According to r²SCAN, Rb2Au3 (Immm) has a volume per atom of 29.2 Å³ per atom. In experiments on Rb2Au3 (Immm), the volume is 28.51 Å³/atom (diffraction).

According to r²SCAN, NbNiB (C2/m) has a free-carrier plasma energy without interband screening of 3.97 eV, a smallest principal Drude plasma energy ħω_p of 3.38 eV, a first (lowest) plasmon energy of 21.12 eV, a solar absorptance of an opaque sample of 43 %, a VLT (10 nm film) of 22 % and a spectral width of the indefinite-permittivity range of 0.00 eV.

At the r²SCAN+U level, AmMo(PO4)2 (C2/m) shows an Am spin moment magnitude (with SOC) of 5.36 μ_B and a Mo spin moment magnitude (with SOC) of 1.73 μ_B.

According to r²SCAN, SrPdCu2Ga4 (R-3m) has an interband ε2 at 0.5 eV of 45, an interband ε2 at 0.75 eV of 28, an interband ε2 at 1 eV of 24, an interband ε2 at 1.25 eV of 24, an interband ε2 at 1.5 eV of 15 and an interband ε2 at 2 eV of 12.

According to r²SCAN, ScSb2 (Pnma) has an elastic stiffness constant C11 of 125 GPa, an elastic stiffness constant C12 of 55.9 GPa, an elastic stiffness constant C13 of 41.8 GPa, an elastic stiffness constant C22 of 121 GPa, an elastic stiffness constant C23 of 38.3 GPa and an elastic stiffness constant C33 of 107 GPa.

At the r²SCAN level, La2Ir5Ge3 (Ibam) shows an interband ε2 at 0.5 eV of 75, an interband ε2 at 0.75 eV of 51, an interband ε2 at 1 eV of 39, an interband ε2 at 1.25 eV of 29, an interband ε2 at 1.5 eV of 24 and an interband ε2 at 2 eV of 19.

At the r²SCAN+rVV10 level, Ag2PbNpBr8 (P-1) shows a theoretical direct band gap of 0.85 eV and a theoretical Eg (with SOC) of 0.84 eV.

At the r²SCAN+rVV10 level, C2H7ClN4S (P21/c) shows an E_f of -0.35 eV atom⁻¹.

At the r²SCAN level, Zr2Ga (P63/mmc) shows a wavelength of the dip in reflectivity of 610 nm and a dip reflectivity R_dip of 49 %.

At the r²SCAN level, V2CoNiIr2Al2 (P-4m2) shows a free-carrier plasma energy without interband screening of 2.85 eV, a smallest principal Drude plasma energy ħω_p of 2.57 eV, a first (lowest) plasmon energy of 20.02 eV, a solar absorptance of an opaque sample of 49 %, a VLT (10 nm film) of 22 % and a spectral width of the indefinite-permittivity range of 0.00 eV.

According to r²SCAN, TaMoSi (P-62m) has an electronic density of states N(EF) with SO coupling of 0.31 per eV per atom.

At the r²SCAN level, AgGa (Pnma) shows a real part of the relative permittivity at 633 nm of -20 and an imaginary part of the dielectric function at 633 nm of 31.

According to r²SCAN+U, LiCoInF6 (P42nm) has a Vzz(Li) of -0.045 ×10²¹ V/m², an electric field gradient asymmetry η at the lithium nucleus of 0.02, a Li NQCC (absolute value) of 0.043 MHz, a highest Li NQR frequency of 0.022 MHz, a Vzz(Co) of -9.88 ×10²¹ V/m² and an electric field gradient asymmetry η at the cobalt nucleus of 0.13.

According to HSE, ZnScInSe3 (P21/m) has a theoretical direct band gap of 1.91 eV and a theoretical Eg (with SOC) of 1.39 eV.

At the r²SCAN+rVV10 level, C16H16O4S (P-1) shows a volume per atom of 9.2 Å³ per atom.

At the r²SCAN level, EuYbPd2Pb4 (Amm2) shows an electronic density of states at the Fermi level N(EF) of 0.53 per eV per atom.